First-principles data

When Sb₂Te₃ [Pnma] is calculated with PBE+D3(BJ) (remark: doubtful), the mean electron mass is 0.20 m_e. We ran HSE06 hybrid DFT on a freestanding sheet of ordered SnS₁.₅Se₀.₅ [Pm] (3-layer) and found that its theoretical band gap is 1.58 eV. When HfGa (Pbcm) is measured, the volume is 18.35 Å³/atom (diffraction). We ran PET-OMat-S (machine-learned potential) on HfGa [P-6m2] and found that its volume is 19.5 Å³/atom. We ran PBE+D3 on As_Se (next to 1 Bi and 2 Sb) in BiSbSe₂I₂ [Pmn2₁] (1 in every 8 substituted) (remark: doubtful: it includes the strain energy of another functional's geometry) and found that its substitution energy is 1.46 eV. We ran SevenNet-l3i5 (machine-learned potential) on Mg₂Pt₃O₈ [R3̄m] and found that its lowest optical phonon at the zone centre (negative if imaginary) is 117.2 cm⁻¹. Experiment gives bulk Ga2Se3 (β, Cc) a band gap of 1.98 eV (300 K, indirect, optical absorption). We ran HSE06@PBE on the Ga₂Se₃(0001) surface [P6₁22] (16.0 Å thick film) and found that its theoretical band gap is 1.88 eV. We ran DFT-LDA on NaAgSc₂Se₄ [P4/mmm] and found that its energy of formation is -1.24 eV/atom. We ran DFT-LDA on a freestanding sheet of BAs [P6₃/mmc] (4-layer) (remark: doubtful) and found that its work function is 5.23 eV. When a freestanding sheet of NbSSe [R3m] (2-layer) is calculated with r2SCAN+rVV10, the theoretical band gap is 0.00 eV. When In₄GaAlAsP₅ [Cm] is calculated with DFT (PBE), the volume is 24.9 Å³/atom. We ran DFT (PBEsol) on a (110) film of GaN (about 11 Å thick) and found that its ionization energy is 5.82 eV. We ran DFT (PBE) on the EuGe2-type CaSi₂(112̄0) surface (5.8 Å thick film) and found that its surface energy is 0.80 J/m2. When the SrZrO₃(001) surface [Pnma] (11.7 Å thick film) is calculated with DFT (PBE), the ionization energy is 5.72 eV. When In2AlPAs2 [Cm] is calculated with PET-MAD-S 1.6 (machine-learned potential), the energy of formation is -0.46 eV/atom. We ran DFT (PBEsol) on V_W⁰ in ReO3-type WO₃ (cell size N_atoms = 32) and found that its mean outward shift of the defect site's first shell of neighbours is 0.021 Å and its largest shift of a host atom is 0.021 Å. We ran PBE+D3(BJ) on a freestanding sheet of Janus SnSSe (4-layer) and found that its mean distance to the nearest neighbour is 2.642 Å, its height between the outermost atoms is 20.90 Å and its mean spacing of the layers is 5.939 Å.